Calculated properties

Calculations on LiCd5O3F5 (R3m, #160) with DFT (PBEsol) yield a formation energy of -1.7 eV atom⁻¹. Calculations on Sr2HfSnO6 (C2/m, #12) with DFT (PBE) yield a mass per unit volume of 6.829 g/cc, an average nearest-neighbor distance of 2.171 Å, a unit-cell edge length a of 10.03 Å, a unit-cell parameter b of 5.807 Å, a c-axis lattice parameter of 5.826 Å and a conventional-cell β of 125.5 deg. With DFT-LDA, we obtain for BiSbSe3 (R3m, #160) a formation energy of -0.3 eV atom⁻¹. With DFT (PBE), we obtain for Sc2YN3 (Immm, #71) a mass per unit volume of 4.837 g/cc, an average nearest-neighbor distance of 2.280 Å, a unit-cell edge length a of 3.284 Å, a unit-cell parameter b of 4.676 Å, a c-axis lattice parameter of 9.874 Å and an average of the 6 shortest interatomic distances from the Y site of 2.371 Å. With DFT (PBE), we obtain for ZnHgS2 (P-4m2) an elastic modulus C13 of 51.79 GPa, an elastic modulus C33 of 74.79 GPa, an elastic modulus C44 of 22.00 GPa, a Poisson's ratio (Hill) of 0.369, a longitudinal wave velocity of the polycrystalline aggregate of 3.737 km s⁻¹ and a v_t (polycrystal) of 1.705 km s⁻¹. Measurements on GeO2 (P42/mnm) find a volume of 9.22 Å³/atom (diffraction). With DFT (PBE), we obtain for GeO2 (I-4m2) a mean atomic volume of 18 Å^3/atom. With DFT (PBEsol), we obtain for MnFePt3Ni3 (P4mm) a calculated E_g of 0.0 eV. With DFT (PBE), we obtain for RuNiSi4 (C2/m, #12) a mean atomic volume of 14 Å^3/atom. As measured, ZnO (hexagonal, P63mc) has a band gap of 3.35 eV. Calculations on rock-salt zinc oxide (Fm-3m, #225) with DFT-LDA yield a calculated minimum direct band gap of 2.657 eV. Experimentally, CdIn2Se4 (pseudocubic, P-42m) has a band gap of 1.61 eV (300 K, indirect, optical). Calculations on CdIn2Se4 (cadmium indium selenide) (I-42m, #121) with DFT (PBEsol) yield a calculated E_g of 0.7 eV. With SevenNet-l3i5 (machine-learned potential), we obtain for TaRu2Ag (Fm-3m) (remark: without LO-TO splitting) a highest-frequency Γ mode without LO–TO splitting of 216 cm-1. With DFT (PBE), we obtain for ordered W0.75Mo0.25O3 (Amm2, #38) a conduction-band effective mass of 0.24 m0. Experimentally, LiC (Immm) has a = 3.652, b = 4.831, c = 5.434 Å (diffraction, on the paper's own axes) and a density of 1.3 g/cm³ (orthorhombic). Calculations on LiC (Immm) with DFT (PBE) yield a unit-cell edge length a of 3.628 Å, a unit-cell parameter b of 4.830 Å, a c-axis lattice parameter of 5.369 Å, a mass per unit volume of 1.338 g/cc, an average nearest-neighbor distance of 1.727 Å and a smallest first-neighbour distance of carbon of 1.258 Å. Calculations on In4Al2N3P3 (Cm) with PET-OMat-S (machine-learned potential) yield a bulk modulus of 85 GPa. With TPSS, we obtain for ZrSiC2 (P63mc, #186) a conduction-band effective mass of 0.23 m0. Calculations on ordered GaTe0.5Se0.25S0.25 (P3m1, #156) with SevenNet-l3i5+D3(BJ) (machine-learned potential) yield a wavenumber of the lowest-lying optical phonon at the Brillouin zone centre (negative if imaginary) of 15.37 cm-1. With PET-OMat-S (machine-learned potential), we obtain for ordered Cd0.5Zn0.5S0.5Se0.5 (P3m1, #156) (+2% (0001) biaxial strain) a wavenumber of the lowest-lying optical phonon at the Brillouin zone centre (negative if imaginary) of 48.47 cm-1. With r2SCAN meta-GGA, we obtain for ordered Sc0.5Ga0.5N (P3m1, #156) a conduction-band effective mass of 0.22 m0. With DFT (PBEsol), we obtain for Ta3VO10 (Pm, #6) ((001) in-plane biaxial strain of +3%, no out-of-plane cell relaxation) (remark: doubtful) a conduction-band effective mass of 3.93 m0. Calculations on ordered HfSi0.75Ge0.25 (P2/m, #10) with DFT (PBEsol) yield a formation energy of -0.5 eV atom⁻¹. Calculations on AgAl (R-3m, #166) with PW91 yield an electronic DOS in a window of about ±0.2 eV centered on the Fermi energy of 0.338 states/eV per atom and a mean Fermi speed of 10.26 10⁵ m/s. With DFT (PBEsol), we obtain for VSnS4 (Cmmm, #65) a mean atomic volume of 20 Å^3/atom. Experimentally, ZrCl4 (P2/c) has a volume of 27.82 Å³/atom (diffraction). With r2SCAN+D3(BJ), we obtain for ZrCl4 (zirconium tetrachloride) (P2/c, #13) a mean atomic volume of 27 Å^3/atom. Calculations on SnHgZnTe3 (P3m1) with DFT (PBE) yield an orientationally averaged effective hole mass (harmonic average) of 0.247 m0.